Computed values

Crystal & Symmetry & Case & Theory & Cell volume per atom [Å3/atom] & measured \\
\hline
orthorhombic AlInPAs & Pmm2 & (001) in-plane biaxial strain of -1.2% & PET-MAD-S 1.6+D3(BJ) (machine-learned potential) & 23.6 & - \\
trigonal CdSiNSb & P3m1 & - & MACE-MPA-0 (machine-learned potential) & 21.6 & - \\
tetragonal Al4CuRh & I422 & - & MACE-MPA-0 (machine-learned potential) & 15.2 & - \\
rhombohedral GaInO3 & R32 & - & MACE-MPA-0+D3(BJ) (machine-learned potential) & 11.4 & GaInO3 (P63/mmc): volume = 11.42 Å³/atom (diffraction) \\
trigonal Mo2SeTe3 & P3m1 & (0001) in-plane biaxial strain of -2.25% & PBE+D3(BJ) & 22.2 & - \\
cubic lanthanum aluminium oxide & - & uniaxial strain ∥ [110]: -3% & PET-OMAD-S (machine-learned potential) & 10.7 & unstrained LaAlO3 (Pm-3m): volume = 11.11 Å³/atom (diffraction) \\
Ag3Sb & Pm-3m & at 20 GPa & DFT-LDA & 15.9 & Ag3Sb (Pmm2) at ambient pressure: volume = 18.69 Å³/atom (diffraction) \\
magnesium monoxide & - & at a pressure of 4.5 GPa & rigid-ion Morse (force field) & 9.3 & MgO (Fm-3m) at ambient pressure: volume = 9.34 Å³/atom (296 K, diffraction) \\
MgZnO2 & Pmc21 & - & WC & 12.0 & - \\
CuInSn2O6 & Pmm2 & +2.4% uniaxial strain along [001] & DFT (PBEsol) & 14.1 & - \\
ScIn2Al2N5 & C2/m & - & PET-OMat-S (machine-learned potential) & 11.0 & - \\
orthorhombic MoZr3N4 & Cmmm & at a pressure of 12 GPa & DFT (PBEsol) & 10.8 & - \\
tetragonal Cu2OSe & P-4m2 & (001) in-plane biaxial strain of +0.8% & DFT (PBE) & 15.7 & - \\
ZrMoN2 & P-6m2 & +1.5% biaxial strain in the (0001) plane & PET-MAD-S 1.6 (machine-learned potential) & 11.4 & - \\
MgGeN2 & P21/c & -1% biaxial strain in the (010) plane & DFT (PBE) & 12.9 & - \\
hexagonal NbTaC2 & P-6m2 & uniaxial strain ∥ [11-20]: +2% & PET-OMat-S (machine-learned potential) & 13.3 & - \\